Computed values

When Rb2AgSbCl6 [Fm-3m] (-2.4% biaxial strain in the (111) plane) is calculated with r²SCAN, the volume is 29.3 Å³ per atom.
When ZrO2 [P42/nmc] (-0.5% uniaxial strain along [001]) is calculated with LAK, the mean electron effective mass is 0.86 electron masses.
When orthorhombic ordered Ba0.5Sr0.5Hf0.5Zr0.5O3 [Pmmm] is calculated with PBE, the volume is 14.7 Å³ per atom.
When rhombohedral ordered CaSe0.5Te0.5 [R-3m] (-3% (10-10) biaxial strain) is calculated with PBE, the lattice constant c is 20.84 Å, the density is 4.194 g/cm³, the mean distance to the nearest neighbour is 2.999 Å, the shortest distance from Ca to its first shell of neighbours is 2.963 Å, the longest distance from Ca to its first shell of neighbours is 3.142 Å and the strain normal to the (10-10) plane is 2.131 %.
We ran HSEsol on CdZnTe2 [P3m1] and found that its calculated smallest direct gap is 1.528 eV.
In experiments on unstrained Li3PO4 (Pnma), the optical gap is 8.37 eV (single crystal, 78 K, optical absorption edge at K = 100 cm-1). When beta-Li3PO4 [Pmn21] (+2.4% uniaxial strain along [001]) is calculated with HSE06@PBE, the calculated band gap is 7.61 eV.
We ran optB88-vdW+U on Rb2MnF6 [Fm-3m] (+1.6% biaxial strain in the (111) plane) and found that its net magnetic moment is 0.33 μB per atom.
We ran PBEsol on hexagonal vanadium iron germanide VFeGe [P-62m] and found that its volume is 12.6 Å³ per atom.
When monoclinic yttrium niobate [P2/c] is calculated with r²SCAN, the bulk modulus is 162 GPa.
We ran PBE+D3 on rhombohedral Ge2SiN4 [R3m] (+1.5% (0001) biaxial strain) and found that its calculated band gap is 1.85 eV.
We ran rev-vdW-DF2 on orthorhombic boron nitride [Fmm2] (uniaxial strain ε = +1.2% along [100]) and found that its mean electron effective mass is 0.48 electron masses.
When TaVN2 [Pmm2] (-1% uniaxial strain along [100]) is calculated with revPBE, the energy relative to the unstrained cell is 2.509 meV/atom and the uniaxial stress, positive in tension is -7.886 GPa.
We ran LDA on Cs4ZrGeCl12 [R-3m] and found that its calculated smallest direct gap is 2.406 eV.
When unstrained BiOBr (E0_1 type, P4/nmm) is measured, a = 3.93, c = 8.13 Å. When unstrained BiOBr (tetragonal, E0_1 type, P4/nmm) is measured, the density is 8.082 g/cm³. We ran r2SCAN+D3(BJ) on matlockite-type bismuth oxide bromide (uniaxial strain ε = -0.75% along [100]) and found that its lattice constant c is 8.194 Å, its density is 8.066 g/cm³, its mean distance to the nearest neighbour is 2.603 Å, its shortest distance from O to its first shell of neighbours is 2.318 Å, its longest distance from O to its first shell of neighbours is 2.329 Å and its mean transverse strain is 0.321 %.
When orthorhombic ordered In0.5Ga0.5P0.5Sb0.5 [Ima2] is calculated with PBEsol+D3, the formation energy is -0.12 eV per atom.
When tetragonal Zn2HgSeTe2 [I-4m2] is calculated with PBE, the elastic constant C44 is 23.68 GPa, the Poisson's ratio (Hill average) is 0.315, the longitudinal speed of sound in a polycrystal is 3.314 km/s, the transverse speed of sound in a polycrystal is 1.723 km/s and the elastic Debye temperature is 185.4 K.
We ran PBE+U on Mg2CdZnO4 [P3m1] (at 3 GPa) and found that its lowest optical phonon at the zone centre (negative if imaginary) is 53.24 cm⁻¹.
We ran optB88-vdW on Sn2CGe [R3m] (-1% uniaxial strain along [1-100]) and found that its calculated band gap is 0.00 eV.
We ran PBE+D3 on trigonal ordered In0.75Ga0.25Te [P3m1] (-2% (0001) biaxial strain) and found that its hole mass (harmonic mean over directions) is 0.133 m_e, its energy relative to the unstrained cell is 5.287 meV/atom and its mean in-plane stress, positive in tension is -1.264 GPa.
In the lab, unstrained TiO2 (P42/mnm) shows a volume of 10.39 Å³/atom (300 K, diffraction). When rutile titanium dioxide (-0.5% (001) biaxial strain) is calculated with PET-MAD-S 1.6 (machine-learned potential), the volume is 10.3 Å³ per atom.
When Hf3N2O3 [Cmcm] (-2.25% uniaxial strain along [100]) is calculated with PBE0@PBE, the calculated band gap is 5.48 eV.
When NbS2 [Pa-3] (at 8 GPa) is calculated with LDA, the density of states within about 0.4 eV of the Fermi level is 0.856 states/eV per atom.
When cubic TiTaRu2 intermetallic [Fm-3m] (at 6 GPa) is calculated with r²SCAN, the lowest optical phonon at the zone centre (negative if imaginary) is 173.9 cm⁻¹.
We ran PBE on tetragonal cadmium indium selenide [I-4] (at the lattice parameters of ZnIn2Se4) and found that its hole mass (harmonic mean over directions) is 0.211 m_e.